Simulation summary

Calculations on hexagonal La2SSe2 (P-6m2) (biaxially strained by +2.4% in the (10-10) plane, cell otherwise fixed) with GW (G0W0 from PBE) yield a calculated band gap of 2.02 eV.

Calculations on novgorodovaite (CaCH2O3Cl) (ε_biax = +2% in the (001) plane) with PBE yield a calculated band gap of 3.54 eV.

Calculations on RuMn3Te8 (R-3) with optB88-vdW yield a calculated band gap of 0.00 eV.

With PBEsol, we obtain for C49 titanium disilicide (uniaxial strain ∥ [010]: -0.75%) a calculated band gap of 0.00 eV. Measurements on unstrained TiSi2 (C49, Cmcm) find a band gap of 0 eV (metallic, no gap).

Calculations on cubic Y3Au3Sb4 (I-43d) (ε_biax = -1.2% in the (001) plane) with HSE06@PBE yield a calculated band gap of 0.95 eV.

With HSE06@PBE, we obtain for cubic K2SiF6 (potassium hexafluorosilicate) (Fm-3m) a calculated band gap of 10.44 eV. In the lab, it shows an optical gap of 9.6 eV (powder, 7.3 K, exciton peak in synchrotron VUV luminescence excitation spectrum).

With r2SCAN+rVV10, we obtain for NbWO4 (Pmn21) (+4.5% shear strain between [100] and [001]) a calculated band gap of 0.00 eV.

With r²SCAN, we obtain for orthorhombic ordered Cd0.5Zn0.5Sn2O5 (Amm2) (ε_biax = -2% in the (010) plane) a calculated band gap of 1.33 eV.

With HSE06, we obtain for GeScSb3S7 (P3m1) (-2% uniaxial strain along [0001]) a calculated band gap of 0.93 eV.

With LDA, we obtain for trigonal CrMnP2 (P-3m1) a calculated band gap of 0.00 eV.

Calculations on Ta3NbC4 (Pm-3m) (+2.4% biaxial strain in the (001) plane) with r²SCAN yield a calculated band gap of 0.00 eV.

With HSE06+D3(BJ), we obtain for tetragonal InBP2 (P-4m2) a calculated band gap of 0.91 eV.

Calculations on tetragonal CuBiS2 (I-42d) with PBE yield a calculated band gap of 0.25 eV. Experiment gives CuBiS2 (Pnma) a band gap of 1.65 eV.

Calculations on trigonal ordered W0.25Mo0.75Se0.25Te1.75 (P3m1) (ε_biax = +0.75% in the (0001) plane) with rVV10 yield a calculated band gap of 0.40 eV.

Calculations on orthorhombic FeCoPdCu (Pmmm) (biaxially strained by +3% in the (001) plane, cell otherwise fixed) with PBE yield a calculated band gap of 0.00 eV.

With PBE, we obtain for tetragonal RuNiGe2 (P4/mmm) (biaxially strained by +3% in the (001) plane, cell otherwise fixed) a calculated band gap of 0.00 eV.

Calculations on rhombohedral ordered AlAs0.5Sb0.5 (R3m) (sheared by +1.5% between the [1-100] and [0001] axes) with HSE06@PBE yield a calculated band gap of 1.19 eV.

With PBEsol, we obtain for orthorhombic MnFePdNi (Pmmm) a calculated band gap of 0.00 eV.

Calculations on orthorhombic In3P2As (Imm2) (uniaxial strain ∥ [100]: +1.5%) with PBE (remark: doubtful: the gap is so narrow that the bands may be crossed or inverted) yield a calculated band gap of 0.05 eV.

Calculations on ZnCdGa4O8 (F-43m) (-4.5% biaxial strain in the (001) plane, other dimensions held) with PBE+D3(BJ) yield a calculated band gap of 2.60 eV.

Calculations on zinc-blende silicon carbide (ε_biax = +0.5% in the (001) plane) with RPBE yield a calculated band gap of 1.52 eV. As measured, unstrained SiC (β, sphalerite, F-43m) has a band gap of 2.3 eV (298 K).

Calculations on hexagonal TaNbCN (P63mc) with LAK yield a calculated band gap of 0.00 eV.

With LDA, we obtain for tetragonal TlAlF4 (thallium tetrafluoroaluminate) (I4/mcm) a calculated band gap of 4.04 eV.

Calculations on a sheet of Re2Se2STe with PBE yield a calculated band gap of 0.00 eV.